{"formula": "Sn2PbSi5", "sg": "P-42m", "xc": "SevenNet-0 (machine-learned potential)", "remark": "without LO-TO splitting", "highest phonon wavenumber at q = 0 (without LO–TO splitting) [cm⁻¹]": 393}
{"formula": "3R-MoSe2", "case": "-1.5% (0001) biaxial strain", "xc": "PBE+D3(BJ)", "remark": "without LO-TO splitting", "highest phonon wavenumber at q = 0 (without LO–TO splitting) [cm⁻¹]": 350, "measured": "MoSe2 (2H, P63/mmc): highest zone-centre phonon 353 cm⁻¹ (few layers, film, 2 layers, 300 K, confocal Raman)"}
{"formula": "Au1 Pd1", "sg": "R-3m", "case": "+1.6% (0001) biaxial strain", "xc": "EAM (force field)", "remark": "without LO-TO splitting", "highest phonon wavenumber at q = 0 (without LO–TO splitting) [cm⁻¹]": 171}
{"formula": "Zr4O7Se", "sg": "Pmm2", "xc": "MACE-MPA-0 (machine-learned potential)", "remark": "without LO-TO splitting", "highest phonon wavenumber at q = 0 (without LO–TO splitting) [cm⁻¹]": 609}
{"formula": "Bi2 Ge1 Te4", "sg": "I-4m2", "xc": "PBE", "remark": "without LO-TO splitting", "highest phonon wavenumber at q = 0 (without LO–TO splitting) [cm⁻¹]": 99, "measured": "Bi2 Ge1 Te4 (R-3m): highest zone-centre phonon 152 cm⁻¹ (single crystal, 300 K, Raman scattering)"}
{"formula": "Cr3Si-type Nb3Pt", "case": "P = 2 GPa", "xc": "PET-OMat-S (machine-learned potential)", "remark": "without LO-TO splitting", "highest phonon wavenumber at q = 0 (without LO–TO splitting) [cm⁻¹]": 298}
{"formula": "B2 W0.5Mo0.5", "sg": "Pm-3m", "xc": "PBE", "remark": "without LO-TO splitting", "highest phonon wavenumber at q = 0 (without LO–TO splitting) [cm⁻¹]": 186}
{"formula": "ordered InSe0.5S0.5", "sg": "P-3m1", "xc": "PBE+D3(BJ)", "remark": "without LO-TO splitting", "highest phonon wavenumber at q = 0 (without LO–TO splitting) [cm⁻¹]": 274}
{"formula": "Ge3Sn", "sg": "P3m1", "xc": "PBEsol", "remark": "without LO-TO splitting", "highest phonon wavenumber at q = 0 (without LO–TO splitting) [cm⁻¹]": 264}
{"formula": "ordered Sn0.5Ge0.5Se2", "sg": "Cmmm", "xc": "MACE-MPA-0 (machine-learned potential)", "remark": "doubtful: it relaxed to a cell whose proportions differ from the given one's by over 8%; without LO-TO splitting", "highest phonon wavenumber at q = 0 (without LO–TO splitting) [cm⁻¹]": 161}
{"formula": "As1 B1 In1 N1", "sg": "R3m", "case": "using the GaBNAs cell parameters", "xc": "LDA", "remark": "without LO-TO splitting", "highest phonon wavenumber at q = 0 (without LO–TO splitting) [cm⁻¹]": 1114}
{"formula": "B4 N1 P3", "sg": "Pmm2", "xc": "GFN1-xTB (tight binding)", "remark": "without LO-TO splitting", "highest phonon wavenumber at q = 0 (without LO–TO splitting) [cm⁻¹]": 870}
{"formula": "As2 Si1 Zn1", "sg": "I-42d", "case": "using the CdSiAs2 cell parameters", "xc": "PET-OMat-S (machine-learned potential)", "remark": "without LO-TO splitting", "highest phonon wavenumber at q = 0 (without LO–TO splitting) [cm⁻¹]": 338}
{"formula": "SrPbTi2O6", "sg": "P4/mmm", "case": "+2.25% biaxial strain in the (001) plane", "xc": "PET-MAD-S 1.6 (machine-learned potential)", "remark": "without LO-TO splitting", "highest phonon wavenumber at q = 0 (without LO–TO splitting) [cm⁻¹]": 743}
{"formula": "Ag1 Cl2 Cu1", "sg": "P3m1", "xc": "PBE", "remark": "without LO-TO splitting", "highest phonon wavenumber at q = 0 (without LO–TO splitting) [cm⁻¹]": 237}
{"formula": "Tl2O3", "sg": "R-3c", "xc": "LDA", "remark": "without LO-TO splitting", "highest phonon wavenumber at q = 0 (without LO–TO splitting) [cm⁻¹]": 523}